Calculated properties

DFT (r2SCAN) gives Cs3 O8 Rb1 in I$\bar{4}$2m, no. 121 a shear modulus of 3 GPa and an elastic modulus (E) of 8 GPa.
Eliashberg theory (on r2SCAN's linear response, with PBEsol's spin-orbit correction) gives delta-AuSn in P6$_3$/mmc, no. 194 an electronic heat capacity coefficient calculated with r2SCAN, after any correction for spin-orbit interaction of 2.40 mJ/(mol K²), an anisotropic Eliashberg T$_c$ (r2SCAN, with any spin-orbit correction) of 0.9 K, an electron-phonon mass enhancement parameter λ of 0.549, a T$_c$ (iso. Eliashberg, r2SCAN, incl. any SOC correction) of 0.8 K, a defect-free London length λ$_L$ calculated with r2SCAN, including the spin-orbit correction if any of 34 nm and a r2SCAN superconducting coherence length in the clean limit, including any spin-orbit correction of 1335 nm.
DFT (PBEsol) gives Be2 Hg1 Te3 in Cc, no. 9 (temperature: 300) a largest principal value of the PBEsol BTE lattice thermal conductivity tensor at 300 K of 4.08 W/m-K, an average lattice thermal conductivity of the isotopically pure crystal at 300 K (BTE, PBEsol) of 3.85 W/m-K, a relative contribution of four-phonon processes to the scattering of heat-carrying modes at 300 K, from the Boltzmann transport equation with the PBEsol functional of 12.9 %, a PBEsol BTE phonon MFP at 50% thermal conductivity accumulation at 300 K of 270.1 nm, an a-axis lattice thermal conductivity at 300 K (BTE, PBEsol) of 3.97 W/m-K and a BTE-calculated LTC parallel to the b axis at 300 K using the PBEsol functional of 3.53 W/m-K.
DFT (PBEsol) gives Cd1 Cu2 Sm2 in P4/mbm, no. 127 a phonon-limited electrical resistivity at 300 K in the lowest-resistivity direction of 46.87 uOhm cm, a maximum-to-minimum directional resistivity ratio of 1.11, a phonon-limited electrical resistivity at 77 K from the Ziman formula of 10.55 uOhm cm, a phonon-limited temperature coefficient of resistivity α (300 K) of 0.344 % per K, a Drude relaxation time at 300 K of 6.5 fs and a plasma frequency (PBEsol) of 3.85 eV.
DFT (r2SCAN) gives Cd1 Mg1 Te4 Zn2 in I$\bar{4}$2m, no. 121 a r2SCAN phonon thermal conductivity in the a direction at 300 K from Boltzmann transport theory of 6.64 W/m-K, a r2SCAN lattice thermal conductivity κ$_L$ in the b direction at 300 K from the phonon Boltzmann equation of 6.64 W/m-K, a lattice thermal conductivity along the c axis at 300 K (BTE, r2SCAN) of 6.18 W/m-K, a mean free path above which phonons carry half of the heat at 300 K (Boltzmann transport, r²SCAN) of 171.9 nm, a κ$_L$ (avg., isotopically pure, 300 K, r2SCAN-BTE) of 6.64 W/m-K and a Γ$_{4ph}$/Γ$_{total}$ of heat-carrying phonons at 300 K (r2SCAN, BTE) of 17.9 %.
r2SCAN+rVV10 predicts that rock salt RbI in Fm$\bar{3}$m, no. 225 has a formation energy from the elements of -1.7 eV/atom. As measured, it has a formation enthalpy of -330 kJ/mol, or -1.7 eV/atom (298 K, thermochemical table).
DFT (r2SCAN) gives CaScPd2 in Fm-3m a volume per atom of 19 Å^3/atom.
HSEsol gives Al4 As3 Sb1 in P$\bar{4}$3m, no. 215 an electronic dielectric constant of 8.77, a lowest Γ-point optical vibrational wavenumber of 87 1/cm and an ω$_{max}$(Γ) with LO–TO splitting of 398 1/cm.